Formula & Space group & System & Method & Remark & Result & expt. \\
\hline
sinoite (Si$_{2}$N$_{2}$O) & - & - & AM05 & - & theoretical width of the largest electronic gap close to E$_{F}$ 5.098 eV; theoretical occupied-unoccupied gap 5.098 eV & - \\
BaLaNO & R3m & - & hybrid DFT (HSE06) & - & theoretical width of the largest electronic gap close to E$_{F}$ 1.949 eV; theoretical occupied-unoccupied gap 1.949 eV & - \\
In$_{2}$GaAlAs$_{4}$ & I-42m & silicon replacing gallium (Si$_\text{Ga}$), on 1 of 5 sublattice sites & DFT (r2SCAN) & - & theoretical width of the largest electronic gap close to E$_{F}$ 0.684 eV; theoretical occupied-unoccupied gap 0.000 eV & - \\
Nb$_{2}$O$_{5}$ & P-1 & ruthenium replacing niobium (Ru$_\text{Nb}$), on 1 of 8 sublattice sites & DFT-LDA & doubtful: the moment doesn't fit the electron count, so bands are partly filled on this k-mesh & theoretical width of the largest electronic gap close to E$_{F}$ 0.602 eV; theoretical occupied-unoccupied gap 0.000 eV & undoped Nb2O5 (phase not stated): band gap 3.49 eV (approximate) \\
Mo$_{4}$SSe$_{3}$Te$_{4}$ & P1 & neutral selenium-on-tellurium antisite (Se$_\text{Te}$) (site 1 of 4), 24 atoms per supercell & rev-vdW-DF2 & - & theoretical width of the largest electronic gap close to E$_{F}$ 0.497 eV; theoretical occupied-unoccupied gap 0.497 eV & - \\
SiP & - & neutral vacant silicon site (Va$_\text{Si}$) in a sheet, 64 atoms per supercell & DFT-LDA & - & theoretical width of the largest electronic gap close to E$_{F}$ 1.172 eV; theoretical occupied-unoccupied gap 0.000 eV & - \\
rock salt potassium hydride & - & substitutional rubidium on the potassium site, 1 in 16 & DFT (PBEsol) & - & theoretical width of the largest electronic gap close to E$_{F}$ 3.157 eV; theoretical occupied-unoccupied gap 3.157 eV & - \\
gray Se & - & - & PBEsol+D3(BJ) & - & theoretical width of the largest electronic gap close to E$_{F}$ 0.856 eV; theoretical occupied-unoccupied gap 0.856 eV & band gap 1.8 eV (hexagonal selenium, quoted experimental value) \\
ZnO2 & Pa-3 & - & hybrid DFT (HSE06) & - & theoretical width of the largest electronic gap close to E$_{F}$ 4.471 eV; theoretical occupied-unoccupied gap 4.471 eV & ZnO2 (Pa-3): band gap 4.6 eV (nanostructure, optical absorption) \\
triclinic CuWO$_{4}$ & - & iron replacing copper (Fe$_\text{Cu}$), on 1 of 4 sublattice sites & hybrid DFT (HSE06) & not the ground state; doubtful & theoretical width of the largest electronic gap close to E$_{F}$ 1.171 eV & undoped CuWO4 (P-1): band gap 2.25 eV \\
InAt$_{3}$ & C2/m & - & HSE06+D3(BJ) & - & theoretical width of the largest electronic gap close to E$_{F}$ 1.534 eV; theoretical occupied-unoccupied gap 1.534 eV & - \\
CdSe & R3m & neutral vacant selenium site (Va$_\text{Se}$) (site 3 of 3), 42 atoms per supercell & hybrid DFT (HSE06) & - & theoretical width of the largest electronic gap close to E$_{F}$ 2.136 eV; theoretical occupied-unoccupied gap 2.136 eV & undoped CdSe (hexagonal, P63mc): band gap 1.7 eV \\
Pb2Cd2SSe3 & P1 & neutral O interstitial, 32-atom cell & DFT (PBEsol) & - & theoretical width of the largest electronic gap close to E$_{F}$ 1.062 eV; theoretical occupied-unoccupied gap 1.062 eV & - \\
Cs$_{2}$CaMnF$_{6}$ & Fm-3m & oxygen replacing fluorine (O$_\text{F}$), on 1 of 18 sublattice sites & r²SCAN+rVV10 & - & theoretical width of the largest electronic gap close to E$_{F}$ 1.343 eV; theoretical occupied-unoccupied gap 1.343 eV & - \\
pyrite-type PbO$_{2}$ & Pa-3 & sulfur replacing oxygen (S$_\text{O}$), on 1 of 32 sublattice sites & HISS & - & theoretical width of the largest electronic gap close to E$_{F}$ 0.449 eV; theoretical occupied-unoccupied gap 0.449 eV & undoped PbO2 (β, P42/mnm): optical gap 1.7 eV \\
orthorhombic AgCNS & Pnnm & - & hybrid DFT (HSE06) & - & theoretical width of the largest electronic gap close to E$_{F}$ 3.427 eV; theoretical occupied-unoccupied gap 3.427 eV & AgCNS (C2/c): band gap 3.4 eV (powder, nanostructure, diffuse reflectance) \\
SrTeO$_{4}$ & C2/c & - & DFT (r2SCAN) & - & theoretical width of the largest electronic gap close to E$_{F}$ 2.224 eV & - \\
Sc$_{2}$S$_{2}$Se & Immm & yttrium replacing scandium (Y$_\text{Sc}$), on 1 of 18 sublattice sites & DFT-LDA & - & theoretical width of the largest electronic gap close to E$_{F}$ 1.132 eV; theoretical occupied-unoccupied gap 1.132 eV & - \\
sillimanite (Al2SiO5) & Pnma & Sn substituting for Si, 1 in 4 & hybrid DFT (HSE06) & - & theoretical width of the largest electronic gap close to E$_{F}$ 5.722 eV; theoretical occupied-unoccupied gap 5.722 eV & undoped Al2SiO5 (Pnma): band gap 9.1 eV (single crystal, XPS valence edge plus core-level electron energy loss onset) \\
Zn$_{3}$AsCl$_{3}$ & Pm & neutral vacant zinc site (Va$_\text{Zn}$) (site 2 of 3), 28 atoms per supercell & hybrid DFT (HSE06) & - & theoretical width of the largest electronic gap close to E$_{F}$ 1.998 eV; theoretical occupied-unoccupied gap 1.998 eV & - \\
RbCrC$_{2}$O$_{6}$ & R-3 & boron replacing carbon (B$_\text{C}$), on 1 of 8 sublattice sites & hybrid DFT (HSE06) & - & theoretical width of the largest electronic gap close to E$_{F}$ 3.042 eV; theoretical occupied-unoccupied gap 1.248 eV; total magnetic moment per cell 11 μB; maximum spin magnetic moment on a single atom 2.630 μB & - \\
SrIn2P2 & R-3m & Sn substituting for In, 1 in 14 & hybrid DFT (HSE06) & - & theoretical width of the largest electronic gap close to E$_{F}$ 0.688 eV; theoretical occupied-unoccupied gap 0.000 eV & - \\
Cd$_{2}$In$_{2}$O$_{5}$ & R3m & neutral vacant indium site (Va$_\text{In}$) (5-fold site), 36 atoms per supercell & hybrid DFT (HSE06) & - & theoretical width of the largest electronic gap close to E$_{F}$ 0.672 eV; total magnetic moment per cell 3 μB; maximum spin magnetic moment on a single atom 0.760 μB & - \\
ordered ZnS$_{0.75}$Te$_{0.25}$ & P-4m2 & mercury replacing zinc (Hg$_\text{Zn}$) (next to 4 S), on 1 of 16 sublattice sites & DD-RSH-CAM & - & theoretical width of the largest electronic gap close to E$_{F}$ 2.314 eV; theoretical occupied-unoccupied gap 2.314 eV & - \\
BeCd4Te5 & Imm2 & - & DD-RSH-CAM & - & theoretical width of the largest electronic gap close to E$_{F}$ 2.085 eV; theoretical occupied-unoccupied gap 2.085 eV & - \\
Cs$_{3}$Ag$_{2}$Cl$_{3}$Br$_{2}$ & Fmmm & - & DD-r²SCANH & - & theoretical width of the largest electronic gap close to E$_{F}$ 4.831 eV; theoretical occupied-unoccupied gap 4.831 eV & - \\
Pb$_{4}$S$_{2}$SeTe & C2 & neutral vacant sulfur site (Va$_\text{S}$) (4-fold site), 32 atoms per supercell & hybrid DFT (HSE06) & - & theoretical width of the largest electronic gap close to E$_{F}$ 0.293 eV; theoretical occupied-unoccupied gap 0.293 eV & - \\
rock-salt AlN & - & erbium replacing aluminum (Er$_\text{Al}$), 12.5% Er doping & DFT (PBEsol) & - & theoretical width of the largest electronic gap close to E$_{F}$ 1.775 eV; theoretical occupied-unoccupied gap 0.000 eV & undoped AlN (phase not stated): band gap 6.2 eV (298 K, second group's measurement, ±0.1 eV, optical absorption) \\
beta-ZnMoO$_{4}$ & - & silver replacing zinc (Ag$_\text{Zn}$), on 1 of 4 sublattice sites & DFT (r2SCAN) & - & theoretical width of the largest electronic gap close to E$_{F}$ 1.235 eV; theoretical occupied-unoccupied gap 0.099 eV & undoped ZnMoO4 (P2/c): band gap 3.17 eV (powder, diffuse reflectance) \\
CaLaAsSe & R3m & neutral Se vacancy, 28-atom cell & DFT (r2SCAN) & doubtful: the moment doesn't fit the electron count, so bands are partly filled on this k-mesh & theoretical width of the largest electronic gap close to E$_{F}$ 0.561 eV; theoretical occupied-unoccupied gap 0.000 eV & - \\
HfZrSn2S8 & C2/m & - & DD-RSH-CAM & - & theoretical width of the largest electronic gap close to E$_{F}$ 1.389 eV; theoretical occupied-unoccupied gap 1.389 eV & - \\
MgCd$_{6}$SeTe$_{6}$ & R3m & - & PBEsol+D3 & - & theoretical width of the largest electronic gap close to E$_{F}$ 0.704 eV; theoretical occupied-unoccupied gap 0.704 eV & - \\